Calculated properties

osmium iron boride OsFe$_3$B$_4$ (No. 6), +2% biaxial strain in the (001) plane, other dimensions held by PET-OMat-S (machine-learned potential) => energy relative to the unstrained cell 11.42 meV/atom, mean in-plane stress, positive in tension 10.12 GPa
Si$_2$GeSn (No. 115), +1% biaxial strain in the (001) plane by revPBE (remark: without LO-TO splitting) => highest zone-center phonon frequency 361 cm⁻¹
B2 ruthenium monosilicide by RPBE => density of states within about 0.2 eV of the Fermi level 0.132 states/eV per atom
Cd$_2$AsF (No. 166), at 10 GPa by LDA => volume 15.3 Å³ per atom
InGaN2 (P-6m2) by PET-OMAD-S (machine-learned potential) => volume 13.1 Å³ per atom
hafnium iridium nickel silicide HfIr$_2$NiSi$_4$ (No. 6), +1.6% biaxial strain in the (010) plane by GGA-PBE => lattice constant a 5.087 Å, lattice constant b 3.701 Å, lattice constant c 6.473 Å, density 10.15 g/cm³, mean distance to the nearest neighbour 2.399 Å, shortest distance from Hf to its first shell of neighbours 2.671 Å
Ta$_3$Pt$_3$Ge$_2$Si (No. 174) by r²SCAN => density of states at the Fermi level 0.548 states/eV per atom
zirconium tungsten nitride Zr$_4$W$_3$N$_7$ (No. 12) by GGA-PBEsol => mean distance from the W site to its 6 nearest neighbours 2.244 Å
Hf2TiN3 (C2/c) by PET-OMAD-S (machine-learned potential) => energy relative to the Immm order -0.453 meV/atom
hafnium molybdenum nitride HfMoN$_2$ (No. 164), -3% biaxial strain in the (0001) plane by PET-OMat-S (machine-learned potential) => volume 10.6 Å³ per atom
Al$_4$BiAs$_2$Sb (No. 160) by GGA-PBE => formation energy -0.21 eV per atom
W$_5$S$_6$Se$_4$ (No. 8), -2.4% biaxial strain in the (001) plane, other dimensions held by mBJ => calculated smallest direct gap 1.580 eV
Mg$_6$S$_2$Se$_3$Te (No. 156) by GGA-PBEsol => elastic Debye temperature 248.5 K
titanium vanadium silicide Ti$_3$VSi$_4$ (No. 47), -3% biaxial strain in the (010) plane by MACE-MPA-0 (machine-learned potential) => volume 13.9 Å³ per atom
TlI, sheet, +6% biaxial strain in its plane by LDA => energy relative to the unstrained cell 39.24 meV/atom, mean in-plane stress, positive in tension 1.625 N/m
AlBAs2 (P-6m2) by PBE+D3(BJ) => density of states within about 0.4 eV of the Fermi level 0.372 states/eV per atom
CsGeI$_3$ (cesium germanium iodide) (No. 160) by r²SCAN => volume 44.1 Å³ per atom [measured: volume 42.79 Å³/atom (293 K, diffraction)]
W2SSeTe2 (P3m1), -1.5% biaxial strain in the (0001) plane by r2SCAN+D3(BJ) => lowest optical phonon at the zone centre (negative if imaginary) 23.12 cm⁻¹
PbBrI (No. 156), -0.8% biaxial strain in the (0001) plane by rev-vdW-DF2 => lattice constant a 4.459 Å, lattice constant c 6.697 Å, density 5.962 g/cm³, mean distance to the nearest neighbour 3.121 Å, shortest distance from Pb to its first shell of neighbours 3.066 Å, longest distance from Pb to its first shell of neighbours 3.233 Å
wurtzite boron arsenide, +2.4% biaxial strain in the (0001) plane by LDA => calculated smallest direct gap 1.601 eV [measured: unstrained BAs (F-43m): smallest direct gap 4.12 eV (298 K, ellipsometry)]
Al$_3$PAs$_2$ (No. 119), +2.4% uniaxial strain along [001] by GGA-PBE => calculated smallest direct gap 1.884 eV
cadmium zinc selenide CdZnSe$_2$ (No. 156) by GGA-PBE => energy relative to the R3m structure 3.26 meV/atom
CoSe (cobalt(II) selenide) (No. 63), +2% biaxial strain in the (001) plane by GGA-PBE => net magnetic moment 0.00 μB per atom
Ta$_2$AsP (No. 44), +3% uniaxial strain along [010] by r²SCAN => calculated band gap 0.00 eV